formula	space group	case	experiment	functional	remark	result
ilmenite sodium antimonate	R-3, no. 148	(0001) in-plane biaxial strain of +0.5%	-	DFT-r2SCAN	doubtful	harmonic mean of the directional hole effective masses 4.376 m₀
GeO8SiZr2	Cmm2, no. 35	-	-	DFT-PBE	without LO-TO splitting	ω_max(Γ) 800 cm⁻¹
CdGaInO4	R3m, no. 160	-	-	DFT-PBE	-	theoretical minimum direct band gap 0.628 eV
β-indium monoselenide	-	-	-	PET-OMAD-S+D3(BJ) (machine-learned potential)	-	volume 27.5 Å³ per atom
C5Si4Ti	Imm2, no. 44	-	-	DFT-PBEsol	-	theoretical band gap Eg 1.18 eV
alpha-lithium gallate	-	-	-	MS2	doubtful: it includes the strain energy of another functional's geometry	structural energy difference relative to the Pna21 form -39.46 meV per atom
cadmium thiogallate (CdGa2S4)	-	-	volume = 22.37 Å³/atom (diffraction)	DFT-PBE	-	volume 23.5 Å³ per atom
Cu4Pb2Zr3	P-62m, no. 189	-	-	DFT-PBE	-	volume 18.7 Å³ per atom
CdClGaS2	P2/m, no. 10	-	-	MACE-MPA-0 (machine-learned potential)	-	volume 24.3 Å³ per atom
orthorhombic iron disulfide	-	(001)-plane biaxial strain: +2%, cell clamped out of plane	-	WC	-	theoretical band gap Eg 0.80 eV
Ba2SnTiO6	Fm-3m	-	-	DFT-r2SCAN	-	effective mass of electrons 0.46 m₀
CrIn2O4	Fd-3m, no. 227	-	-	DFT-PBEsol	not the ground state	formation enthalpy -1.43 eV/atom
AlGaO6Sc2	Cm, no. 8	pressurized to 7.5 GPa	-	DFT-PBE	-	a 11.99 Å; lattice parameter b 3.132 Å; unit-cell edge length c 5.745 Å; theoretical density 4.364 g/cm3; mean NN distance 1.891 Å; distance from scandium to the closest atom in its first coordination shell 1.990 Å
GaInTe2	I222, no. 23	(001) in-plane biaxial strain of +2.4%	-	DFT-PBEsol	-	strain-induced change in total energy 5.745 meV per atom; avg. in-plane stress (+ = tension) 1.383 GPa
HfSi5N8	Pm	-	-	GFN1-xTB (tight binding)	-	harmonic mean of the directional hole effective masses 2.362 m₀; VRH shear modulus G 54.59 GPa; Young's modulus (Voigt–Reuss–Hill average) 147.3 GPa; Poisson's ratio (Voigt–Reuss–Hill average) 0.349; polycrystalline longitudinal elastic wave velocity vl 7.449 km s⁻¹
zincblende cadmium telluride	-	pressurized to 1 GPa	CdTe (F-43m) at ambient pressure: volume = 34.01 Å³/atom (diffraction)	DFT-PBE	-	volume 35.0 Å³ per atom